Computed values

Crystal  Symmetry  Case  Theory  Remark  Result  experiment
WPd6Zn  P4/mmm, #123  -  DFT-r2SCAN  -  phonon-limited resistivity at 300 K 42 μΩ cm  -
GaSc2AlN4  Pmmm  -  rev-vdW-DF2  -  mean electron mass 0.26 m_e  -
Sc2InAl2GaN6  Pm, #6  -  SevenNet-l3i5 (machine-learned potential)  -  energy of formation -0.9 eV/atom  -
Y2SSe2  Immm, #71  -3% equibiaxial strain in (100)  DFT-r2SCAN  -  calculated band gap 1.5 eV  -
SrB2O4  Cccm  -  DFT-HSE06  -  volume 11 Å³/atom  SrB2O4 (Pbcn): volume 12.26 Å³/atom (293 K, diffraction)
nickel diphosphide (NiP2)  Pnnm, #58  -  PET-OMat-S (machine-learned potential)  -  energy of formation -0.4 eV/atom  NiP2 (C2/c): formation enthalpy -30.9 kcal/mol, or -0.447 eV/atom (298 K)
MgPtPd2  P4/mmm, #123  -  DFT-r2SCAN  -  volume 15 Å³/atom  -
HgCdC4N4S4  I-4, #82  -1.5% strain applied along the [100] axis  DFT-r2SCAN  -  energy relative to the unstrained cell 0.297 meV/atom; uniaxial stress, positive in tension -0.324 GPa  -
ErCoSi  P4/nmm  -  SevenNet-0 (machine-learned potential)  -  elastic constant C44 22.12 GPa; Poisson's ratio (Hill average) 0.320; longitudinal speed of sound in a polycrystal 3.644 km/s; transverse speed of sound in a polycrystal 1.874 km/s; elastic Debye temperature 241.4 K  -
GeGa2Te4  R-3m  -  r2SCAN+rVV10  -  density 6.337 g/cm³; mean distance to the nearest neighbour 2.780 Å; lattice constant a 4.041 Å; lattice constant c 40.16 Å; mean distance from the Ga site to its 6 nearest neighbours 2.877 Å  -
NaAg3HfS4  P-43m, #215  -  AM05  doubtful: it includes the strain energy of another functional's geometry  energy of formation -0.7 eV/atom  -
GaAlAsSb  P3m1, #156  -2.4% equibiaxial strain in (0001)  PET-OMat-S (machine-learned potential)  -  volume 26 Å³/atom  -
zinc hexafluorostannate (ZnSnF6)  Fm-3m, #225  -  DFT (LDA)  -  energy of formation -2.7 eV/atom  -
BeTa  Cmcm, #63  -  SCAN  -  density of states within about 0.2 eV of the Fermi level 0.650 states/eV per atom; mean Fermi velocity 4.604 10⁵ m/s  -
Mg5ZnO6  P-3m1, #164  +0.75% equibiaxial strain in (0001)  DFT-HSE06  -  calculated smallest direct gap 5.299 eV  -
rhombohedral antimony telluride  R-3m, #166  -1.6% strain applied along the [1-100] axis  r2SCAN+D3(BJ)  without LO-TO splitting  top optical phonon 176 cm-1  unstrained Sb2Te3 (rhombohedral, R-3m): highest zone-centre phonon 165 cm⁻¹ (Raman spectroscopy)
Sc2ZrCu3  P4/mmm, #123  -  DFT-HSE06  -  density of states within about 0.2 eV of the Fermi level 0.612 states/eV per atom  -
SnGe  P3m1, #156  -  HSE12s  without LO-TO splitting  top optical phonon 248 cm-1  -
NaIrTe2  R3m, #160  -  HLE17  -  mean electron mass 0.26 m_e  -
MnFe2Pt3  P4/mmm, #123  -  DFT-r2SCAN  not the ground state  energy of formation -0.4 eV/atom  -
CaBi2O6  P-31m, #162  +1% equibiaxial strain in (0001)  DSH  -  calculated smallest direct gap 4.030 eV  -
SnGe3O4  Pm, #6  -  r2SCAN+rVV10  -  energy of formation -1.2 eV/atom  -
bromine monochloride (BrCl)  Cmcm, #63  -1% equibiaxial strain in (100)  HSE06+D3  -  longest distance from Cl to its first shell of neighbours 2.369 Å  -
SrRhO6I  P312, #149  -  DFT-PBEsol  -  mean electron mass 1.13 m_e  -